Crystal  Symmetry  Case  Theory  Remark  net spin moment [μB/atom]  experiment
NbFe₂Al  Fm-3m, cubic  using the VFe₂Al cell parameters  WC  -  0.00  -
RhPt₂Pd₂Au₃  P2/m, monoclinic  (001)-plane biaxial strain: -3%, cell clamped out of plane  DFT (LDA)  doubtful  0.00  -
Ca₃MnReO₇  I4mm, tetragonal  -  DFT-PBEsol  doubtful  0.25  -
CoCdZn₄O₆  R3, rhombohedral  -  DFT (LDA)  -  0.26  -
MgNiCr₃O₈  P2₁, monoclinic  -  DFT-r2SCAN  -  0.31  -
spinel dicobalt titanate  Fd-3m, cubic  -  DFT-PBE  -  0.86  -
Ba2LaRuO6  P-1  +2% uniaxial strain along [100], other dimensions held  DFT-PBEsol  -  0.30  -
gamma′-Ni₂Fe₂N  -  -  DFT (LDA)  -  1.08  -
iron orthotantalate (FeTaO₄)  P2₁/c, monoclinic  -  AM05  -  0.00  -
BiFe2SbO6  Cm  -  PW91  -  0.99  -
L12 Ni3Fe  Pm-3m  -3% biaxial strain in the (001) plane  DFT-PBE  -  1.18  unstrained Fe0.25Ni0.75 (Pm-3m): saturation moment per atom 1.22 μB (single crystal, 300 K, atomically ordered, volume magnetization)
In₂Mn₂N₃Cl₃  P-6m2, hexagonal  using the Y₂Mn₂N₃Cl₃ cell parameters  DFT-PBE  -  0.70  -
Pb₃Ru₂O₇  I4/mmm, tetragonal  -  DFT-PBE  doubtful  0.16  -
NiCu  P-6m2, hexagonal  using the NiPt cell parameters  DFT-r2SCAN  doubtful  0.24  -
LiCoF₄  P2₁/c, monoclinic  -  RPBE  not the ground state  0.67  -
Cs₃MnBr₅  I4/mcm, tetragonal  -  DFT-r2SCAN  -  0.56  -
KHg3NiF9  P-6c2  -  PBE+U  -  0.14  -
CoNiAl  F-43m  -  DFT-r2SCAN  -  0.67  -
ordered VS₀.₅Se₁.₅  P3m1, trigonal  +2% isotropic strain within the (0001) plane  DFT-HSE06  -  0.33  -
Mn₃Fe₃Ge₂  R-3m, rhombohedral  -  DFT-PBEsol  doubtful  0.64  -
Fe3C  Pnma  -  DFT-r2SCAN  -  1.60  saturation moment per atom 1.2 μB (cementite, 291 K, average per Fe atom at 18 C)
LiGeVO₄  Cmcm, orthorhombic  -  DFT-r2SCAN  -  0.00  -
Fe4STe3  Pmm2  +1% biaxial strain in the (100) plane  DFT-PBEsol  doubtful  0.59  -
RuCo  Cmmm, orthorhombic  -  DFT-PBE  -  1.22  -
LaSb₂FeO₆  R3, rhombohedral  -  HSE03  -  0.50  -
iron palladium (FePd)  R-3m, rhombohedral  -  DFT-PBEsol  -  1.57  Fe0.5Pd0.5 (alloy, Fm-3m): saturation moment per atom 1.604 μB
CeC₃O₆H₃  R3m, rhombohedral  +2% isotropic strain within the (0001) plane  DFT (LDA)  -  0.08  -
Mn3Co3S8  R-3m  -  DFT-PBEsol  -  0.43  -
Hf2TiVN4  Cmmm  -1% biaxial strain in the (001) plane  DFT-PBEsol  -  0.11  -
Y2Mn2N3Cl3  P-6m2  -  DFT-PBE  -  0.72  -
NaCa₃V₄O₁₂  R-3, rhombohedral  -  DFT-r2SCAN  -  0.15  -
rhombohedral divanadium trioxide  -  under 15 GPa  DFT-PBEsol  -  0.42  -